Formula, Symmetry, System, Theory, Volume [Å³/atom], experimental value
KO6RbTa2, No. 38, -, PBEsol, 12.9, -
B20 CoSi, -, -, PBEsol, 10.6, -
Cr3LiO8, No. 58, no spin, PBEsol, 11.5, -
Co3Cu3Ni4, No. 156, -1% biaxial strain in the (0001) plane, PBEsol, 10.5, -
GaIn5N6, No. 8, -1.6% uniaxial strain along [001], LDA, 14.2, -
NbN, Fm-3m, at 10 GPa, PBE, 10.5, NbN (Fm-3m) at ambient pressure: volume 10.57 Å³/atom (diffraction)
Ni3Pd, No. 225, at 7.5 GPa, MEAM (force field), 11.6, -
Al3Zn2, No. 12, +2% biaxial strain in the (100) plane, MACE-MPA-0 (machine-learned potential), 16.3, -
CMo2N2Nb, No. 6, -, PBEsol, 10.9, -
Pb2S6ScTa, No. 225, -, PBE, 23.6, -
Cu3Au-type Pt3Ti, -, -, PBEsol, 14.8, volume 14.80 Å³/atom (diffraction)
rutile GeO2, No. 136, +2.25% biaxial strain in the (001) plane, PBE, 10.1, unstrained GeO2 (P42/mnm): volume 9.20 Å³/atom (diffraction)